[HSE06+D3] Ga5As5H5I2BrCl2 [Pmn21, orthorhombic]: calculated band gap = 2.41 eV
[HSE06] orthorhombic PdS2: calculated band gap = 0.81 eV; vs experiment: band gap 0.7 eV
[HSE06] CaTa4O11 [P6322, hexagonal]: calculated band gap = 5.16 eV; vs experiment: band gap 4.4 eV (powder)
[HSE06] Li8Mn8Ga9SbTe24 [I-4m2, tetragonal]: calculated band gap = 1.32 eV
[PBEsol] half-Heusler FeZrTe: calculated band gap = 1.20 eV
[HSE06] Al2Sn2O7 [Fd-3m, cubic]: calculated band gap = 1.91 eV
[HSE06] cubic BaTiO3: calculated band gap = 3.25 eV; vs experiment: band gap 3.41 eV (thermal gap from high-temperature equilibrium conductivity (above 600 C), conductivity minimum vs PO2)
[r2SCAN] SbBrF2 [Pca21]: calculated band gap = 4.23 eV
[HSE06] ordered BeSe0.8S0.2 [P-4m2, tetragonal]: calculated band gap = 3.17 eV
[r²SCAN+U] ZnV2WO6 [R3, rhombohedral]: calculated band gap = 0.86 eV
[HSE06] Ca4MgS5 [I4/m]: calculated band gap = 3.56 eV
[r2SCAN] LaAsO [Cmcm, orthorhombic]: calculated band gap = 0.00 eV
[HSE06] ordered ZnTe0.5S0.5 [Cm, monoclinic]: calculated band gap = 2.16 eV; vs experiment: ZnTe0.5S0.5 (alloy): band gap 2.36 eV
[HSE06] VPS3 [C2/m, monoclinic]: calculated band gap = 2.79 eV
[r2SCAN] CsSrBi [P4/nmm, tetragonal]: calculated band gap = 1.24 eV
[HSE06] LuBO3 [Cmcm]: calculated band gap = 7.34 eV
[HSE06] Rb2Si2O5 [R-3, rhombohedral]: calculated band gap = 5.89 eV
[r²SCAN+rVV10] ZnIn3N4 [P-43m, cubic]: calculated band gap = 0.00 eV
[HSE06] Zn3Ru8Te19 [Cmc21, orthorhombic]: calculated band gap = 0.60 eV
[r2SCAN] Ru4Si3 [Pnma, orthorhombic]: calculated band gap = 0.00 eV
[r²SCAN+rVV10] HgIn [P4/mmm, tetragonal]: calculated band gap = 0.00 eV; vs experiment: HgIn (R-3m): band gap 0 eV (a metal, no gap)
[HSE06+D3] Ga5AsTe4 [R3m]: calculated band gap = 0.79 eV
[HSE06] Mn6Al5Si6 [Pmm2, orthorhombic]: calculated band gap = 0.00 eV
[PBEsol] zinc-blende AlAs [F-43m]: calculated band gap = 1.34 eV; vs experiment: band gap 2.17 eV (298 K)